According to HSE03, a sheet of ZrSn3S7Se has a conduction band minimum below the vacuum level of 5.82 eV.
At the MACE-MPA-0 (machine-learned potential) level, rhombohedral Na2 Nb1 O6 Sb1 (R-3, rhombohedral) (R-3-ordered, unlike-pair fraction 100%) shows a polycrystalline transverse sound velocity of 2.817 km/s and a Debye temperature ΘD from the average sound velocity of 392.0 K.
According to PBEsol, an atomically thin sheet of Bi1 Sb1 Te3 has an a-axis lattice constant of 4.281 Å, a nearest-neighbor distance averaged over all atoms of 3.033 Å, a distance between the outermost atomic planes of 7.424 Å, a min. Bi–1NN distance of 3.032 Å and a first-shell Bi bond distance (max.) of 3.219 Å.
According to PBE, TiVO4 (I-4m2) (-1% biaxial strain in the (110) plane) has a perpendicular strain ε⊥ along the (110) normal of 1.055 %.
According to LDA, trigonal B2 C2 Hg1 Li1 (P-3m1, trigonal) has a N(E) within ~0.2 eV of EF of 0.235 states/eV per atom.
At the r²SCAN level, hexagonal N3 Nb2 V1 (P-6m2, hexagonal) shows a N(E) within ~0.2 eV of EF of 0.109 states/eV per atom.
At the HSE06@PBE level, alpha-cristobalite silicon dioxide (P4_12_12, tetragonal) (+2.4% (001) biaxial strain, out-of-plane dimension fixed) shows a calculated bandgap energy of 7.20 eV. Experiment gives unstrained SiO2 (α-quartz, P3121) a band gap of 8.9 eV.
At the GFN1-xTB (tight binding) level, trigonal As5 Ga5 In1 Sb1 (P3m1, trigonal) (biaxially strained by -2.4% in the (0001) plane) shows a volume per atom of 24.2 A^3/atom.
At the PBE level, tetragonal Bi1 Mg2 N4 V1 (I-4m2, tetragonal) shows a DOS at the Fermi level of 0.419 states/eV per atom, a spin polarization near the Fermi level of 71.65 % and a highest spin magnetic moment among all atomic sites of 0.960 μB.
According to PET-OMat-S (machine-learned potential), trigonal Ge5 Si7 (P3m1, trigonal) (biaxially strained by -1.5% in the (10-10) plane) has a volume per atom of 21.2 A^3/atom.
According to r²SCAN, trigonal silicon diselenide (P3_121, trigonal) has a mass per unit volume of 4.005 g/cm3, a nearest-neighbor distance averaged over all atoms of 2.297 Å, an a-axis lattice constant of 6.069 Å, a c of 7.254 Å and a minimum Si–neighbor distance d_min of 2.297 Å. As measured, SiSe2 (Ibam) has a density of 3.65 g/cm³.
According to PBEsol, Pd3Cu (Cmmm) has a volume per atom of 13.8 A^3/atom.
At the PBEsol level, Zn2SSe (P-4m2) shows a lowest ω_opt(Γ) (< 0 if imaginary) of 69.89 cm^-1 and an average high-frequency dielectric constant of 6.722.
According to PBEsol, scrutinyite-type stannic oxide (biaxially strained by -1% in the (010) plane) has a volume per atom of 11.8 A^3/atom. Experiment gives unstrained SnO2 (P42/mnm) a volume of 11.91 Å³/atom (diffraction).
At the PBE level, trigonal Ag1 Cu2 Sb1 (P3m1, trigonal) shows a N(E) within ~0.4 eV of EF of 0.371 states/eV per atom.
At the SevenNet-l3i5 (machine-learned potential) level, monoclinic B4 Co1 Fe3 (Pm, monoclinic) (-2.4% [010] uniaxial strain) shows a volume per atom of 7.9 A^3/atom.